DFT results

trigonal Se [P3221] by PBE+D3(BJ) => volume 24.4 A^3/atom; vs measured: volume = 27.26 Å³/atom (diffraction)
Cu2InScO4 [P-31m], +1.5% uniaxial strain along [0001] by PBE => lattice parameter a 5.697 Å, cell length c 11.76 Å, density ρ 5.289 g cm⁻³, average nearest-neighbor distance 1.943 Å, shortest O–X distance (X in the first shell) 1.861 Å, longest O bond length in the first coordination shell 1.867 Å
HgS4Se2Zn5 [Cm], +1% equibiaxial strain in (001) by SevenNet-0+D3(BJ) (machine-learned potential) => volume 21.8 A^3/atom
AsGe2SbTe5 [P3m1] by optB88-vdW (remark: doubtful: the gap is so narrow that the bands may be crossed or inverted) => computed band gap 0.06 eV
AlCdInO4 [R3m], +1.6% equibiaxial strain in (11-20) by PBEsol => E_strained − E_unstrained 4.545 meV/atom, mean biaxial stress (tension positive) 3.912 GPa
Co4HfMo [F-43m] by PBEsol => ΔEf -0.16 eV/atom
Fe6O8Si [P63mc] by PBE+U => ΔEf -1.49 eV/atom
NbN [Fm-3m], at 12 GPa by PET-OMAD-S (machine-learned potential) => volume 10.1 A^3/atom; vs measured: NbN (Fm-3m) at ambient pressure: volume = 10.50 Å³/atom (diffraction)
Sr2BiAsO6 [I4/m] by PBE => computed smallest valence-to-conduction band gap at the same k-point 2.384 eV
O6Pb2SnTi [Pmm2], +1.5% equibiaxial strain in (010) by r2SCAN0 => computed band gap 4.04 eV
GaInO4Zn [R3m] by PBEsol => volume 11.7 A^3/atom
CuS2Sb [R3m] by PBE (remark: doubtful) => cell length c 21.60 Å